| crystal | symmetry | case | expt. | method | remark | result |
|---|---|---|---|---|---|---|
| Ru2Ni | I4/mmm | - | - | PET-OMat-S (machine-learned potential) | - | C44 170.3 GPa; isotropic Poisson ratio (VRH) 0.283; isotropic aggregate V_P 6.067 km s⁻¹; v_t (polycrystal) 3.336 km s⁻¹; Debye temperature derived from elastic moduli 471.8 K |
| Ga2Se2S | Cm | -4.5% biaxial strain in the (100) plane | - | PBE0+SOC | - | calculated E_g (direct) 2.610 eV |
| BaAl2Si2 | P-3m1 | - | - | DFT-PBEsol | - | density of states N(E) averaged over approximately E_F ± 0.2 eV 0.196 states/eV per atom; arithmetic mean of the Voigt and Reuss shear moduli 33.86 GPa; VRH Young's modulus 85.43 GPa; C11 117.2 GPa; C12 35.20 GPa; C13 29.95 GPa |
| Zr2TiNiSi4 | Pm | - | - | DFT-r2SCAN | - | formation energy -0.63 eV atom⁻¹ |
| HfZrP2S2 | Imm2 | - | - | DFT-HSE06 | - | calculated band gap 0.00 eV |
| Ca3SnSe4 | P4/mmm | -1.6% biaxial strain in the (001) plane | - | DFT-HSE06 | - | calculated band gap 0.58 eV |
| ordered ZrVSn0.5Ge0.5 | Imma | - | - | DFT-HSE06 | - | formation energy -0.58 eV atom⁻¹ |
| BeOsGe | I4mm | - | - | DFT-r2SCAN | doubtful | hole conductivity effective mass (directional harmonic mean) 0.257 mₑ |
| V10InGa | C2/m | +1% biaxial strain in the (100) plane | - | PET-OMAD-S (machine-learned potential) | without LO-TO splitting | highest optical phonon frequency at Γ 322 cm-1 |
| Ta2Nb2CN | P3m1 | - | - | r2SCAN+SOC | - | volume 13.7 Å³ per atom |
| LaGaOTe2 | Pca21 | - | - | MACE-MPA-0 (machine-learned potential) | - | formation energy -1.66 eV atom⁻¹ |
| Mg2NiAu4 | I4/mmm | - | - | PBEsol+DMFT | - | maximum dynamically screened moment of a d shell in the paramagnetic state 0.096 μ_B; maximum instantaneous local moment of a d shell 0.951 μ_B; QP mass enhancement 1.269 |
| CoSi | Pnma | +0.5% uniaxial strain along [010] | - | GFN1-xTB (tight binding) | doubtful: it relaxed to a cell whose proportions differ from the given one's by over 8% | lowest optical-branch frequency at the BZ center (negative for an imaginary mode) 117.9 cm-1 |
| LiH | R3m | - | LiH (Fm-3m): highest zone-centre phonon 592 cm⁻¹ (zone-centre TO phonon) | DFT-r2SCAN | without LO-TO splitting | highest optical phonon frequency at Γ 1160 cm-1 |
| Ca2HFCl2 | P-4m2 | - | - | AM05 | - | calculated band gap 4.13 eV |
| NiNbAl2 | P4/mmm | - | - | DFT-r2SCAN | - | phonon contribution to the basal-plane electrical resistivity at 300 K 15.65 μΩ-cm; phonon-limited resistivity along the c axis at 300 K 15.97 μΩ-cm; λ_ep 0.284; average distance an electron travels between collisions at 300 K 7.778 nm |
| HRhSe2 | Pmn21 | - | - | HSE06+D3(BJ) | - | calculated band gap 0.74 eV |
| YZrFeAl3 | R3m | - | - | DFT-PBEsol | - | formation energy -0.41 eV atom⁻¹ |
| MgNiO2 | Pmmm | -1.5% uniaxial strain along [001] | - | DFT-HSE06 | - | longest Mg–neighbour distance in the first coordination sphere 2.100 Å; average Poisson strain 0.359 % |
| LuH2O2Cl | P21/m | - | - | ωB97X | - | calculated band gap 11.52 eV |
| Ti2V3 | Fmmm | - | - | MACE-MPA-0 (machine-learned potential) | without LO-TO splitting | highest optical phonon frequency at Γ 269 cm-1 |
| CaMgPd2Si2 | P-3m1 | - | - | GAM | - | formation energy -0.44 eV atom⁻¹ |
| ordered Ge0.125Si0.875C | P-4m2 | - | - | DFT-r2SCAN | - | calculated density 3.603 g/cm3; average nearest-neighbor distance ⟨d_NN⟩ 1.893 Å; unit-cell parameter a 3.099 Å; lattice parameter c 17.52 Å; average distance from the Ge site to its 4 nearest neighbors 1.952 Å |
| CaHg2Sb2 | P-3m1 | - | - | DFT-HSE06 | - | calculated band gap 0.00 eV |
| PdSnSb2 | Cmmm | - | - | DFT-PBEsol | without LO-TO splitting | highest optical phonon frequency at Γ 188 cm-1 |
| CsKLi2ZrSe4 | P2 | -3% uniaxial strain along [100] | - | DFT-r2SCAN | - | longest K–neighbour distance in the first coordination sphere 4.437 Å; average Poisson strain 0.704 % |
| ordered Mg0.125Hg0.25Zn0.625Te | P3m1 | - | - | DFT-r2SCAN | without LO-TO splitting | highest optical phonon frequency at Γ 284 cm-1 |
| ordered Sr0.5Ca0.5O2 | C2 | - | - | DFT-PBEsol | without LO-TO splitting | highest optical phonon frequency at Γ 884 cm-1 |
| NbCo | P2/m | - | - | LDA (VWN) | - | density of states N(E) averaged over approximately E_F ± 0.2 eV 1.181 states/eV per atom |
| GaAl2PAs2 | P3m1 | - | - | PBEsol+D3(BJ) | - | volume 21.8 Å³ per atom |
| ordered KNa0.5Li0.5ZnTe2 | C222 | - | - | DFT-HSE06 | - | calculated band gap 2.12 eV |
| Ba2Sn3O8 | C2/m | +0.75% biaxial strain in the (001) plane | - | rigid-ion Morse (force field) | - | lowest optical-branch frequency at the BZ center (negative for an imaginary mode) 82.18 cm-1 |